Computed values

## Ni2PtAl5 [#44]
PBEsol results
V/N: 13.3 Å3/atom

## Ca3SiO [#62], at a pressure of 4.5 GPa
LC-ωPBE results
calculated smallest valence-to-conduction band gap at the same k-point: 4.482 eV
lab value: Ca3SiO (Pnma) at ambient pressure: band gap = 0.87 eV (powder, diffuse reflectance)

## FePtCu2 [#119]
TASK results
magnetic moment per atom: 0.95 μ_B/atom

## RhPdIn2 [#225]
PET-OMat-S (machine-learned potential) results
V/N: 17.5 Å3/atom

## Fe2Ni9Sn [#123]
mBEEF results
magnetic moment per atom: 0.96 μ_B/atom

## MgYAg2 [#194]
MACE-MPA-0 (machine-learned potential) results
remark: without LO-TO splitting
maximum zone-center phonon frequency (no LO-TO splitting): 214 1/cm

## CaCdNb4O12 [#12]
r²SCAN0 results
calculated band gap: 5.96 eV

## Hf5Au3 [#123]
PET-OMat-S (machine-learned potential) results
elastic stiffness coefficient c44: 67.99 GPa
Hill-averaged Poisson ratio: 0.344
longitudinal sound velocity vl (polycrystalline): 3.527 km/s
speed of sound (shear waves, polycrystal): 1.721 km/s
Debye temperature derived from elastic moduli: 211.1 K

## Nb5Ru [Cmmm]
r2SCAN results
density of states within about 0.2 eV of the Fermi energy: 0.738 states/eV per atom

## ordered Tl2CSe0.5S2.5 [#5]
HSE06 results
calculated band gap: 2.47 eV

## NiAu3InBi [#156]
vdW-DF2 results
density of states within about 0.2 eV of the Fermi energy: 0.375 states/eV per atom

## RuCo2NiGe2 [#156]
HSE06 results
density of states within about 0.2 eV of the Fermi energy: 0.233 states/eV per atom
spin polarization near the Fermi level: 28.83 %
maximum atom-resolved spin moment: 1.990 Bohr magnetons